## cubic lutetium(III) oxide (Ia-3), mobile electrons
HSE06 with spin–orbit coupling results
maximum PF/τ at 300 K: 2.7 ×10¹⁰ W/(m K² s)
maximum PF/τ at 600 K: 7.4 ×10¹⁰ W/(m K² s)
maximum PF/τ at 900 K: 13 ×10¹⁰ W/(m K² s)

## hexagonal Fe4LuB (P6/mmm)
PBEsol results
300 K current-weighted mean free path of conduction electrons: 5.8 nm
spin polarisation of the current towards the majority spin: 66 %

## tetragonal Ir4LaB4 (P42/n), La(3d5/2) photoemission peak
HSE06 results
Fermi-level-referenced binding energy (BE): 827.58 eV

## trigonal yttrium trifluoride (P-3c1)
r2SCAN results
remark: without LO-TO splitting
highest optical phonon frequency at Γ: 486 cm^-1
experimental value: YF3 (Pnma): highest zone-centre phonon = 514 cm⁻¹ (295 K, polarized Raman)

## monoclinic TcKCl3 (C2/c)
r2SCAN and r2SCAN+rVV10 results
ε∞: 3.50
ε_ionic: 5.22
refractive index n: 1.87
double refraction: 0.125
electronic zero-frequency reflectivity R(0): 0.092
optical polarizability: 13.3 Å³ per formula unit

## PbFCl-type strontium bromide fluoride, mobile electrons
HSE06 with spin–orbit coupling results
S at carrier concentration 1e+18 cm⁻³ and T = 900 K: -584 μV/K
S at carrier concentration 1e+19 cm⁻³ and T = 900 K: -387 μV/K
S at carrier concentration 1e+20 cm⁻³ and T = 900 K: -200 μV/K
S at carrier concentration 1e+21 cm⁻³ and T = 900 K: -62 μV/K

## orthorhombic GaScBa2O5 (Imma), at a temperature of 300 K
r2SCAN results
cutoff frequency for 50% of the phonon heat transport: 58 cm^-1
cutoff frequency for 90% of the phonon heat transport: 303 cm^-1

## monoclinic SnTiO4 (Cm), mobile holes (h⁺)
r2SCAN with spin–orbit coupling results
S at carrier concentration 1e+18 cm⁻³ and T = 600 K: 651 μV/K
S at carrier concentration 1e+19 cm⁻³ and T = 600 K: 453 μV/K
S at carrier concentration 1e+20 cm⁻³ and T = 600 K: 259 μV/K
S at carrier concentration 1e+21 cm⁻³ and T = 600 K: 96 μV/K